Q: What does HSE06 with spin-orbit coupling give for SnCl3 in C2?
A: The bandgap calculated using HSE06 with SOC is 2.80 eV, the HSE06 spin splitting at the valence band maximum is 21 meV, the spin splitting at the bottom of the conduction band with the HSE06 hybrid functional is 11 meV, the valley splitting at the valence band maximum (HSE06) is 21 meV and the direct–fundamental bandgap difference ΔEg in HSE06 with SOC is 0.15 eV.

When Cs2SnGeI6 (alloy, R3m) is measured, the band gap is 1.5 eV (film, optical absorption).
Task: estimate the HSE06 with spin-orbit coupling result for Cs2SnGeI6 in Amm2.
Answer: bandgap calculated using HSE06 with SOC 0.39 eV, HSE06 spin splitting at the valence band maximum 5 meV, Rashba parameter at the valence band maximum (HSE06) 0.59 eV Å, HSE06 share of the spin texture along one axis near the VBM 76 %, HSE06-calculated overall uniaxial share of spin polarisation at the valence band edge 76 % and spin splitting at the bottom of the conduction band with the HSE06 hybrid functional 61 meV

Task: estimate the HSE06 with spin-orbit coupling result for CsPbHgF3 in P4mm.
Answer: bandgap calculated using HSE06 with SOC 1.73 eV, HSE06 spin splitting at the valence band maximum 0.000 meV, Rashba parameter at the valence band maximum (HSE06) 0.00 eV Å, spin splitting at the bottom of the conduction band with the HSE06 hybrid functional 2 meV, HSE06 conduction-band-edge Rashba constant 0.19 eV Å and valley splitting at the valence band maximum (HSE06) 0.000 meV

Q: What does HSE06 with spin-orbit coupling give for GeI6SnTl2 in R3?
A: The bandgap calculated using HSE06 with SOC is 1.12 eV, the HSE06 spin splitting at the valence band maximum is 7 meV, the Rashba parameter at the valence band maximum (HSE06) is 0.45 eV Å, the HSE06 share of the spin texture along one axis near the VBM is 50 %, the HSE06-calculated overall uniaxial share of spin polarisation at the valence band edge is 50 % and the conduction-band split-off energy (HSE06) is 0.346 eV.

Q: What does HSE06 with spin-orbit coupling give for Bi2K2O12Ta2W in Pc?
A: The bandgap calculated using HSE06 with SOC is 2.45 eV, the HSE06 spin splitting at the valence band maximum is 0.000 meV, the linear-in-k spin-splitting parameter of the valence band edge from HSE06 is 0.00 eV Å, the Rashba contribution to the spin texture at the valence band edge (HSE06) is 0.0 %, the spin splitting at the bottom of the conduction band with the HSE06 hybrid functional is 221 meV and the HSE06 conduction-band-edge Rashba constant is 0.89 eV Å.

Task: estimate the HSE06 with spin-orbit coupling result for Ga9H2Sb7Te2 in Amm2.
Answer: bandgap calculated using HSE06 with SOC 1.10 eV, HSE06 spin splitting at the valence band maximum 18 meV, Rashba parameter at the valence band maximum (HSE06) 0.90 eV Å, HSE06 share of the spin texture along one axis near the VBM 100 %, HSE06-calculated overall uniaxial share of spin polarisation at the valence band edge 100 % and spin splitting at the bottom of the conduction band with the HSE06 hybrid functional 5 meV

Q: What does HSE06 with spin-orbit coupling give for AuClHSc in Cmc21?
A: The bandgap calculated using HSE06 with SOC is 1.78 eV, the HSE06 spin splitting at the valence band maximum is 0.000 meV, the Rashba parameter at the valence band maximum (HSE06) is 0.01 eV Å, the spin splitting at the bottom of the conduction band with the HSE06 hybrid functional is 322 meV, the HSE06 conduction-band-edge Rashba constant is 1.68 eV Å and the single-axis share of the spin texture at the conduction band minimum in HSE06 is 94 %.

Q: What does HSE06 with spin-orbit coupling give for AsBiCaSrZn in Cmc21?
A: The bandgap calculated using HSE06 with SOC is 0.26 eV, the HSE06 spin splitting at the valence band maximum is 228 meV, the Rashba parameter at the valence band maximum (HSE06) is 2.18 eV Å, the HSE06 share of the spin texture along one axis near the VBM is 100 %, the HSE06-calculated overall uniaxial share of spin polarisation at the valence band edge is 100 % and the spin splitting at the bottom of the conduction band with the HSE06 hybrid functional is 74 meV.

Task: estimate the HSE06 with spin-orbit coupling result for half-Heusler AuSnY.
Answer: bandgap calculated using HSE06 with SOC 0.00 eV

Q: What does HSE06 with spin-orbit coupling give for BaIr2AsP in P31?
A: The bandgap calculated using HSE06 with SOC is 0.27 eV, the HSE06 spin splitting at the valence band maximum is 81 meV, the spin splitting at the bottom of the conduction band with the HSE06 hybrid functional is 143 meV, the valley splitting at the valence band maximum (HSE06) is 81 meV and the direct–fundamental bandgap difference ΔEg in HSE06 with SOC is 0.10 eV.

Task: estimate the HSE06 with spin-orbit coupling result for La2Bi3Te3I9 in Cm.
Answer: bandgap calculated using HSE06 with SOC 0.81 eV, HSE06 spin splitting at the valence band maximum 172 meV, Rashba parameter at the valence band maximum (HSE06) 1.59 eV Å, Rashba contribution to the spin texture at the valence band edge (HSE06) 100 %, HSE06 share of the spin texture along one axis near the VBM 50 % and HSE06-calculated overall uniaxial share of spin polarisation at the valence band edge 50 %

Task: estimate the HSE06 with spin-orbit coupling result for TlBiO2 (thallium bismuth oxide) in Pm.
Answer: bandgap calculated using HSE06 with SOC 1.98 eV, HSE06 spin splitting at the valence band maximum 3 meV, Rashba parameter at the valence band maximum (HSE06) 0.08 eV Å, HSE06 share of the spin texture along one axis near the VBM 91 %, HSE06-calculated overall uniaxial share of spin polarisation at the valence band edge 91 % and spin splitting at the bottom of the conduction band with the HSE06 hybrid functional 63 meV

Task: estimate the HSE06 with spin-orbit coupling result for Ga3PTe3 in C2221.
Answer: bandgap calculated using HSE06 with SOC 1.05 eV, HSE06 spin splitting at the valence band maximum 11 meV, Rashba parameter at the valence band maximum (HSE06) 0.30 eV Å, HSE06 share of the spin texture along one axis near the VBM 96 %, HSE06-calculated overall uniaxial share of spin polarisation at the valence band edge 88 % and spin splitting at the bottom of the conduction band with the HSE06 hybrid functional 46 meV

Q: What does HSE06 with spin-orbit coupling give for AgHg2ITe2 in Cmc21?
A: The bandgap calculated using HSE06 with SOC is 0.88 eV, the HSE06 spin splitting at the valence band maximum is 1 meV, the Rashba parameter at the valence band maximum (HSE06) is 0.10 eV Å, the HSE06 share of the spin texture along one axis near the VBM is 54 %, the HSE06-calculated overall uniaxial share of spin polarisation at the valence band edge is 54 % and the spin splitting at the bottom of the conduction band with the HSE06 hybrid functional is 1 meV.